Q: What does PBEsol+D3 give for CuCNTe [P63mc]?
A: The volume is 22.9 Å3/atom.

Q: What does HSE06 give for Ga2SrB2N [I4/mmm] (P = 5 GPa)?
A: The volume is 12.9 Å3/atom.

Q: What does PBEsol give for B3 aluminum arsenide (P = 3 GPa)?
A: The volume is 22.1 Å3/atom.
Experimentally, AlAs (F-43m) at ambient pressure has a volume of 22.67 Å³/atom (diffraction).

Task: estimate the r2SCAN result for magnesium fluoride [Fd-3m].
Answer: volume 26.5 Å3/atom
As measured, MgF2 (P42/mnm) has a volume of 10.87 Å³/atom (diffraction).

Task: estimate the SevenNet-0 (machine-learned potential) result for SnCs2BrCl3I2 [Fmm2] (+2% biaxial strain parallel to (100)).
Answer: volume 41.1 Å3/atom

Task: estimate the N12 result for AgCuHgGeSe4 [I-4] (-0.5% biaxial strain in the (100) plane).
Answer: volume 24.5 Å3/atom

Q: What does GFN1-xTB (tight binding) give for 10H-silicon carbide [P3m1] (uniaxial strain ε = +0.5% along [0001])?
A: The volume is 11.3 Å3/atom.
When unstrained SiC (P3m1) is measured, the volume is 10.34 Å³/atom (diffraction).

Q: What does optB86b-vdW give for InWTi2 [P4/mmm] (uniaxial strain ε = +1% along [110])?
A: The volume is 17.3 Å3/atom.

Q: What does optB86b-vdW give for TaSn2S3Te3 [P3m1]?
A: The volume is 25.4 Å3/atom.

Task: estimate the HSE06 result for ordered Hf0.75Ti0.25Zn [Im-3m].
Answer: volume 17.4 Å3/atom

Task: estimate the MACE-MPA-0 (machine-learned potential) result for CoPtCu10 [C2/m] (at 3 GPa).
Answer: volume 12.1 Å3/atom

Q: What does LDA give for ordered Cd0.8Zn0.2Se [R-3m]?
A: The volume is 21.1 Å3/atom.